Simulation summary

Crystal; Symmetry; observed; Method; Cell volume per atom [Å^3/atom]
Ba2TiSnO6; Amm2; -; optB88-vdW; 14.2
Sn2Hf4SiGeO16; P-4m2; -; DFT-PBEsol; 12.0
barium zirconium titanium oxide Ba2ZrTiO6; Fm-3m; -; DFT-PBEsol; 13.5
MgAl2O4; Imma; MgAl2O4 (Fd-3m): volume 9.45 Å³/atom (diffraction); rigid-ion Morse (force field); 9.1